{"compound": "orthorhombic AlRuTi", "space_group": "Cmcm, no. 63", "method": "AM05", "enthalpy of formation [eV/atom]": -0.50}
{"compound": "L12 Ir3Ti", "space_group": "Pm-3m, no. 221", "experiment": "volume = 14.36 Å³/atom (diffraction)", "method": "r2SCAN meta-GGA", "average volume per atom [A^3/atom]": 14.3}
{"compound": "monoclinic ordered Mg0.5Cd0.5SiSbP", "space_group": "C2, no. 5", "method": "r2SCAN meta-GGA", "average volume per atom [A^3/atom]": 25.2}
{"compound": "monoclinic Ga2S2Se", "space_group": "Cc, no. 9", "system": "-1% biaxial strain in the (001) plane", "method": "HSE06 hybrid DFT", "average volume per atom [A^3/atom]": 23.3}
{"compound": "Ca4BaTe5", "space_group": "I4/mmm", "system": "on the lattice of Ca4PbTe5", "method": "DFT (PBEsol)", "remark": "doubtful", "ε_∞ (isotropic average)": 7.082, "polarization-averaged long-wavelength refractive index": 2.661}
{"compound": "monoclinic ordered Ba2Sn0.5Si0.5S4", "space_group": "Pm, no. 6", "method": "r²SCAN+rVV10", "calculated band gap E_g [eV]": 2.79}
{"compound": "YGa", "space_group": "Cmcm", "experiment": "volume = 23.79 Å³/atom (diffraction)", "method": "OFR2", "average volume per atom [A^3/atom]": 23.2}
{"compound": "orthorhombic RuSbAs", "space_group": "Pmn21, no. 31", "system": "on the lattice of NiSbAs", "method": "MS1", "D(E) averaged from about 0.2 eV below to about 0.2 eV above E_F [states/eV per atom]": 0.676}
{"compound": "double half-Heusler InNi2Ti2Sb", "method": "r²SCAN+rVV10", "calculated band gap E_g [eV]": 0.53}
{"compound": "trigonal Ti2TaSiC4", "space_group": "P3m1, no. 156", "method": "HSEsol", "calculated band gap E_g [eV]": 0.00}
{"compound": "WAlO4", "space_group": "C2/m", "system": "+2% biaxial strain in the (001) plane", "experiment": "unstrained WAlO4 (C2/m): volume = 9.78 Å³/atom (diffraction)", "method": "HSE06 hybrid DFT", "average volume per atom [A^3/atom]": 10.0}
{"compound": "La2PdCuGe2", "space_group": "P-6m2", "method": "r2SCAN meta-GGA", "unit cell dimension a [Å]": 4.313, "unit-cell edge length c [Å]": 8.452, "crystal density [g/cm^3]": 7.234, "avg. NN distance r_NN [Å]": 2.747, "shortest Pd nearest-neighbour distance [Å]": 2.490, "largest Pd–ligand distance in the first coordination shell [Å]": 2.490}
{"compound": "hexagonal AlMoB4", "space_group": "P6/mmm, no. 191", "system": "-2.4% uniaxial strain along [1-100]", "method": "PET-OMat-S (machine-learned potential)", "average volume per atom [A^3/atom]": 8.5}
{"compound": "BeCu2GeTe2Se2", "space_group": "C2", "method": "DFT (PBEsol)", "G_H [GPa]": 30.90, "Young's modulus (Voigt–Reuss–Hill average) [GPa]": 80.02, "highest Γ-point phonon frequency of the simulation cell [cm-1]": 466.5, "mixing energy relative to BeCu2GeTe4 and BeCu2GeSe4 in the I-4 structure [meV/atom]": 23.11, "VRH Poisson's ratio": 0.295, "longitudinal acoustic velocity (polycrystalline average) [km s⁻¹]": 4.292}
{"compound": "Ta2Mo3", "space_group": "R-3m", "system": "on the lattice of V2Mo3", "method": "PET-OMat-S (machine-learned potential)", "remark": "without LO-TO splitting", "highest optical phonon frequency at Γ [cm-1]": 287}
{"compound": "cubic TlAuYLi", "space_group": "F-43m, no. 216", "method": "DFT (PBEsol)", "remark": "without LO-TO splitting", "highest optical phonon frequency at Γ [cm-1]": 307}